crystal	symmetry	functional	remark	result	observed
Zn4AgCa4	I4/mmm, No. 139	r2SCAN	-	magnetization M 0.0 Bohr magnetons per atom	-
Mn7O12	P-1, No. 2	PBE	-	largest local moment 3.53 μ_B; magnetization 0.00 T; abs((N_↑ − N_↓)/(N_↑ + N_↓)) at E_F 0.0 %; energy change from FM to the most stable non-FM ordering -98 meV per magnetic atom	-
InGdCs2O4	P2_1, No. 4	r2SCAN	-	E_f -2.2 eV per atom	-
Li2CO3	Cmc21	r2SCAN	-	E_f -2.0 eV per atom	Li2CO3 (C2/c): formation enthalpy = -1200 kJ/mol, or -2.1 eV/atom (thermochemical compilation)
FeCuRbF7	C2, No. 5	r2SCAN+U	the magnetic order is undecided	magnetization M 0.3 Bohr magnetons per atom	-
TaNi2Se3	P2_1/m, No. 11	r2SCAN+rVV10	the magnetic order is undecided	largest local moment 0.23 μ_B; magnetization 0.00 T; abs((N_↑ − N_↓)/(N_↑ + N_↓)) at E_F 0.0 %; energy change from FM to the most stable non-FM ordering -2 meV per magnetic atom	-
GaRh3	Pm-3m, No. 221	r2SCAN	-	incompressibility 238 GPa	-
Pt3NiSrB	P6/mmm, No. 191	r2SCAN	-	mass per unit volume 12.92 g/cm3; energy relative to the most stable decomposition products 44 meV atom⁻¹; cohesive energy per atom 5.56 eV per atom; density of states at the Fermi level 0.50 per eV per atom	-
RuICl7	C2, No. 5	r2SCAN+rVV10	the magnetic order is undecided	magnetization M 0.0 Bohr magnetons per atom	-
IrCoSr2O6	P-1, No. 2	r2SCAN+U	-	mass per unit volume 7.05 g/cm3; energy relative to the most stable decomposition products -26 meV atom⁻¹	-
MnMoTeBr3	Cmc21	r2SCAN+U+rVV10	-	calculated lowest direct bandgap 1.55 eV	-
VTaYLuO8	I-4, No. 82	G0W0 from r2SCAN, before the exciton	-	calculated fundamental gap from G0W0 without electron–hole interaction 4.99 eV	-